## HfZr3O8 [No. 115]
GGA-PBEsol results
remark: doubtful: it includes the strain energy of another functional's geometry
E_form: -3.52 eV per atom

## Hf3W3Zn4 [No. 38]
GGA-PBE results
E_form: 0.15 eV per atom

## Mo2SSeTe2 [No. 187], P-6m2 atomic arrangement with 0% mixed pairs
PET-OMat-S (machine-learned potential) results
remark: doubtful: it includes the strain energy of another functional's geometry
E_form: -0.47 eV per atom

## TlI [No. 225]
rev-vdW-DF2 results
E_form: -0.86 eV per atom
experiment: TlI (Cmcm): formation enthalpy = -31.1 kcal/mol (298 K)

## HfMoN [No. 6]
DFT-LDA results
remark: doubtful: it includes the strain energy of another functional's geometry
E_form: -1.26 eV per atom

## BaSm2FeS5 [No. 140]
GGA-PBE results
E_form: -1.97 eV per atom

## Hf4VC5 [No. 166]
PET-OMAD-S (machine-learned potential) results
E_form: -0.88 eV per atom

## Fe5Ni3 [No. 65]
GGA-PBE results
remark: doubtful: it includes the strain energy of another functional's geometry
E_form: 0.10 eV per atom

## Sr2TiSnO6 [No. 124]
SevenNet-l3i5 (machine-learned potential) results
E_form: -2.67 eV per atom

## MgCdO2 [No. 166]
GGA-PBEsol results
E_form: -1.90 eV per atom

## alpha-quartz SiO2 [No. 154]
r²SCAN results
remark: doubtful: it includes the strain energy of another functional's geometry
E_form: -3.06 eV per atom
experiment: formation enthalpy = -910.7 kJ/mol (alpha quartz, single crystal, 298.15 K)

## In3SbSeTe5 [Cm]
SCAN results
remark: doubtful: it includes the strain energy of another functional's geometry
E_form: -0.26 eV per atom

## Zn5STe4 [No. 160]
GGA-PBEsol results
E_form: -0.44 eV per atom

## InGaAlSb3 [P3m1]
GGA-PBEsol results
E_form: -0.06 eV per atom

## TaMn2 [P63/mmc]
RPBE results
E_form: -0.19 eV per atom
experiment: formation enthalpy = -43 kJ/mol, or -0.15 eV per atom (give or take 0.026, by direct synthesis calorimetry)

## Fe4Co3 [No. 146]
r²SCAN results
remark: doubtful: it includes the strain energy of another functional's geometry
E_form: 0.03 eV per atom

## Si3Sb4 [No. 159]
r2SCAN+D3(BJ) results
remark: doubtful: it includes the strain energy of another functional's geometry
E_form: 0.36 eV per atom

## Y2MnCoPb2 [No. 115]
GGA-PBEsol results
E_form: -0.19 eV per atom

## CrTiTaN3 [No. 164]
GGA-PBEsol results
E_form: -1.19 eV per atom

## TaV2MoS6 [No. 146]
MS2 results
remark: not the ground state; doubtful: it includes the strain energy of another functional's geometry
E_form: -0.94 eV per atom

## SrSc2PbO6 [No. 123]
GGA-PBEsol results
E_form: -2.44 eV per atom

## W2MoReS8 [No. 44]
r²SCAN results
remark: doubtful: it includes the strain energy of another functional's geometry
E_form: -0.77 eV per atom

## Sn2SSe [R-3m]
DFT-LDA results
E_form: -0.48 eV per atom

## Sc2AlN3 [No. 71]
r²SCAN results
remark: doubtful: it includes the strain energy of another functional's geometry
E_form: -1.86 eV per atom